Computed values

Se2S (space group C2); r²SCAN; B0: 13 GPa
Sr2Si5N8 (space group Pnma); HSE06; theoretical bandgap: 4.53 eV [measured: Sr2Si5N8 (Pmn21): optical gap 4.68 eV (at an unstated temperature, by diffuse reflection, on a powder)]
K2Nb5O9 (space group P4/mmm); r²SCAN; theoretical bandgap: 0.00 eV
1T-HfSe2 (space group P-3m1), element: Se; r²SCAN+rVV10; surface selenium vacancy formation energy: 4.06 eV
Zr24RuW7N48 (space group Cm); r²SCAN; D_calc: 7.09 g/cm³; cohesive energy (E_coh): 6.70 eV/atom
BaSr2BiBr3 (space group P4/mmm), (100) surface; r²SCAN; surface energy: 0.27 J/m²
AcSn3 (space group P63/mmc); r²SCAN; cell volume per atom: 30.1 Å3/atom
Zr2W3Os (space group R-3m), (10-17)-oriented surface; r²SCAN; surface energy: 3.11 J/m²
Zr8Al5N4 (space group P63/m); r²SCAN, harmonic; lowest Γ-point optical phonon frequency (r2SCAN, negative if imaginary): 77 cm^-1; highest Γ-point phonon frequency without LO-TO splitting (r2SCAN): 542 cm^-1; lowest wavenumber of the cell-doubling phonons calculated with r2SCAN (negative if imaginary): -42 cm^-1; r2SCAN most negative phonon frequency (0 if no imaginary modes): -42 cm^-1; r²SCAN maximum phonon frequency ω_max: 542 cm^-1
Mg2BeGa4Al2Te12 (space group C2); r²SCAN; total magnetic moment per atom: 0.00 μB/atom
La3Si6N11 (space group P4bm); an estimate of Ce³⁺'s light (r²SCAN+U ΔSCF and a learned potential's force constants, scaled to measurement); estimated Eem (Ce³⁺, 5d→4f): 2.38 eV
NH4Cd2F5 (space group Pnma); r²SCAN; cell volume per atom: 10.2 Å3/atom
La7Cu6RhO21 (space group R-3); r²SCAN; site magnetic moment (max.): 0.72 μ_B; magnetisation μ0M: 0.00 T; min(E_non-FM) − EFM: -92 meV per magnetic atom
Cs5RbPtTe2 (space group Pm); DD-r²SCANH with spin-orbit coupling; excess of the smallest direct bandgap over the fundamental bandgap at the DD-r2SCANH level: 0.00 eV
ZrGa (space group I41/amd); revTPSS; D_calc: 7.09 g/cm³; DOS at EF: 0.51 per eV per atom
Ca4Ge2S3 (space group P63/mmc), V_S× defect; r²SCAN+rVV10; M_tot(with vacancy) − M_tot(pristine): 0.00 μ_B
ordered La2Te1.5S1.5 (space group Pmc21); r²SCAN+rVV10; shear modulus of elasticity: 30 GPa; tensile modulus: 78 GPa
Ca3Cu3BiP2 (space group Cmcm), no spin; r²SCANh; cell volume per atom: 20.6 Å3/atom
cubic spinel zinc germanate, H_i defect; the study of a defect (r²SCAN, against HSE06's band edges); E_form (mid-gap Fermi level, growth conditions favoring the defect): 0.38 eV
Tm2Pt (space group Pnma); r²SCAN; cell volume per atom: 23.5 Å3/atom
RbCr3O5 (space group P21/m); r²SCAN; min(E_non-FM) − EFM: -75 meV per magnetic atom
Cr2SnO6 (space group P42/mnm), (110)-oriented surface; r²SCAN; surface energy: 1.00 J/m²
Cs4TaIn5P8 (space group I222); HSE06; theoretical direct band gap: 1.96 eV
Sr10As2Se7 (space group Pnnm), (010)-oriented surface; r²SCAN (remark: may be polar); surface energy: 0.71 J/m²